Simulation summary

SCAN gives InSc6N7 in R-3m, No. 166 a calculated band gap of 0.6 eV.
HSE06@PBE predicts that GeSi2 in P-3m1, No. 164 (-1.2% uniaxial strain along [1-100]) (remark: doubtful: the k-points may have missed a band edge, or a crossing of bands) has a calculated band gap of 1.0 eV.
PBEsol gives ordered LiTa0.5Nb0.5O3 in R3, No. 146 (+3% shear strain between [1-100] and [11-20]) a calculated band gap of 3.4 eV.
HSE06 predicts that Sr2TiMnO6 in P4/mmm (+1.6% biaxial strain in the (001) plane) (remark: not the ground state) has a calculated band gap of 0.0 eV.
GW (G₀W₀@PBEsol) predicts that ScAl3O6 in R3 has a calculated band gap of 7.9 eV.
GW (G₀W₀@PBE) gives BN in P-6m2 (at 0.5 GPa) a calculated band gap of 6.0 eV. Experimentally, BN (P-6m2) at ambient pressure has an optical gap of 6.04 eV (deep-UV cryogenic micro-photoluminescence of the exciton).
PBEsol+D3(BJ) predicts that gallium monosulfide in P63mc, No. 186 has a calculated band gap of 1.4 eV. As measured, GaS (phase not stated) has a band gap of 2.5 eV (indirect, bulk).
PBE gives HfZr2TiSi4 in Pmm2 (at 8 GPa) a calculated band gap of 0.0 eV.
HSE06 gives a sheet of PbSnAs2 a calculated band gap of 1.3 eV.
PBE+D3(BJ) gives AlGa2LuO6 in Cm, No. 8 (+1.5% biaxial strain in the (001) plane) a calculated band gap of 2.3 eV.
HSE06@PBE gives MgZnSSe in R3m a calculated band gap of 3.0 eV.
HSE06 gives Al2BiLaO6 in R32, No. 155 (+2.25% shear strain between [1-100] and [0001]) (remark: doubtful: the cells may differ in a second way, such as a distortion that only some of them made, so their differences needn't come from the stated change) a calculated band gap of 4.0 eV.